DFT results

barium nitride hydride (Ba2NH) (P-3m1) by PET-OMAD-S (machine-learned potential) -> cell volume per atom 22.4 A^3/atom; vs measured: Ba2NH (R-3m): volume 23.97 Å³/atom (293 K, diffraction)
Te (P212121), Bi substituting for Te (site 2 of 4), 1 in 32 by DFT-HSE06 (remark: doubtful: it includes the strain energy of another functional's geometry) -> substitutional energy 0.48 eV
TaFe (Pm-3m), neutral Fe-on-Ta antisite, 32-atom cell by SOGGA -> density of states within about 0.4 eV of the Fermi energy 0.825 states/eV per atom, spin polarization near the Fermi level 47.96 %, cell spin magnetic moment 17.47 μ_B, maximum site-projected spin moment 2.797 μ_B
CuNCO (P21/m) by rev-vdW-DF2 -> median energy of optical excitations 4.338 eV
HgCdMgTe3 (Cm), (010) surface plane, 9.2 Å film by DFT-r2SCAN -> conduction band minimum below the vacuum level 3.77 eV
Ge3Si (P3m1), arsenic dopant on a silicon site (site 1 of 4), 1 in 12 by r2SCAN+rVV10 -> substitutional energy 0.50 eV
CaFeO3 (Pnma), (100) surface, 7.9 Å film by DFT-r2SCAN -> vacuum work function 5.97 eV
CuScSrTe3 (Cmcm) by r2SCAN+rVV10 -> computed bandgap energy 0.47 eV
strontium mononitride (SrN) (C2/m), carbon dopant on a nitrogen site (6-fold site), 1 in 16 by DFT-PBEsol -> substitutional energy 3.73 eV
Zn3BeS4 (I-42m), (100) surface plane, 7.8 Å film by DFT-PBEsol -> ionisation energy 6.30 eV
NiPd2Ge4 (R-3m), (11-20) surface plane, 3.9 Å film by DFT-PBEsol -> vacuum work function 4.79 eV
Ta2VRu5 (Pbam), Hf substituting for V, 1 in 4 by DFT-HSE06 -> density of states within about 0.4 eV of the Fermi energy 0.334 states/eV per atom